* GaAlSb2 (P3m1): PBE+D3(BJ) V/N 29 A^3/atom
* Li$_{4}$Na$_{3}$AgS$_{4}$ (P$\bar{4}$3m): PBE V/N 19 A^3/atom
* WMoO$_{4}$ (Cm): PBE+D3(BJ) V/N 11 A^3/atom
* Pb$_{2}$SSe (R$\bar{3}$m): PBEsol V/N 27 A^3/atom
* ZrTi3S2O6 (C2/m): PBEsol V/N 13 A^3/atom
* Cs$_{4}$Au$_{7}$Sn$_{2}$ (R$\bar{3}$m): r²SCAN V/N 32 A^3/atom; vs experiment: volume = 30.41 Å³/atom (diffraction)
* cadmium tin diphosphide (P3m1): PBEsol V/N 25 A^3/atom
* D019 trititanium aluminide: MACE-MPA-0 (machine-learned potential) V/N 17 A^3/atom; vs experiment: volume = 16.72 Å³/atom (300 K, diffraction)